monoclinic ZnC2PH6Cl (P21/c, monoclinic); DD-r2SCANH with spin-orbit coupling; calculated band gap: 5.62 eV
BaMg2P2 (I4/mmm); DFT (r2SCAN); calculated band gap: 1.06 eV
Zn3V2O8 (Cmce); hybrid DFT (HSE06); calculated band gap: 4.33 eV; vs experiment: band gap 2.96 eV (powder, UV-vis absorption edge with integrating sphere)
orthorhombic BLiO2 (Pna21, orthorhombic); DFT (PBEsol); calculated band gap: 7.87 eV; vs experiment: BLiO2 (P21/c): optical gap 7.56 eV (vacuum-UV transmission cutoff)
rhombohedral AsBa2 (R-3m, rhombohedral); DFT (LDA); calculated band gap: 0.00 eV
orthorhombic K2O2Zn (Ibam, orthorhombic); hybrid DFT (HSE06); calculated band gap: 3.71 eV
Li3NbO4 (Cmcm); hybrid DFT (HSE06); calculated band gap: 4.35 eV
orthorhombic BrCrSe (Amm2, orthorhombic); hybrid DFT (HSE06); calculated band gap: 1.24 eV
orthorhombic AlITe (Pnnm, orthorhombic); hybrid DFT (HSE06); calculated band gap: 3.06 eV
huntite-type B4Ga3HoO12; hybrid DFT (HSE06) (remark: 4f levels left out); calculated band gap: 6.76 eV
rhombohedral GaInS3 (R3m, rhombohedral); hybrid DFT (HSE06); calculated band gap: 1.94 eV; vs experiment: GaInS3 (P61): band gap 2.73 eV (imaging spectroscopic ellipsometry)
rhombohedral LiNaNb2O6 (R3, rhombohedral); DD-r2SCANH with spin-orbit coupling; calculated band gap: 5.41 eV
tetragonal InLi3P2 (I-42d, tetragonal); DFT (r2SCAN); calculated band gap: 1.80 eV; vs experiment: InLi3P2 (I41/acd): band gap 1.99 eV (powder, UV-Vis reflectance)
Ag3SI (R3); DD-RSH-CAM with spin-orbit coupling; calculated band gap: 1.69 eV; vs experiment: Ag3SI (β, Pm-3m): optical gap 1.11 eV (298 K, annealed, photoacoustic spectroscopy)
tetragonal AgBe2InTe4 (I-4, tetragonal); DFT (r2SCAN); calculated band gap: 1.21 eV
orthorhombic Ba2S3 (Ibam, orthorhombic); r2SCAN+rVV10; calculated band gap: 2.28 eV
monoclinic MoO3·2H2O (P21, monoclinic); r2SCAN+rVV10; calculated band gap: 2.50 eV
InTeI (P63mc); hybrid DFT (HSE06); calculated band gap: 1.80 eV
chalcopyrite-type GeP2Zn; hybrid DFT (HSE06); calculated band gap: 1.89 eV; vs experiment: band gap 2.2 eV (chalcopyrite, 0 K, direct)
monoclinic Ge2P2Se2Zn (Pm, monoclinic); hybrid DFT (HSE06); calculated band gap: 0.41 eV
O2Ti-II; DD-r2SCANH; calculated band gap: 4.34 eV; vs experiment: O2Ti (Pbcn): band gap 3.18 eV (powder, nanostructure, valence-loss EELS and UV-VIS diffuse reflectance)
Ti3Nb3HgIn (P4mm); DFT (r2SCAN); calculated band gap: 0.00 eV
CsLiMoO4 (F-43m); DFT (r2SCAN); calculated band gap: 4.96 eV; vs experiment: optical gap 4.2 eV (single crystal, optical absorption edge)
tetragonal AgGaTe4Zn2 (P-42m, tetragonal); DD-r2SCANH with spin-orbit coupling; calculated band gap: 0.82 eV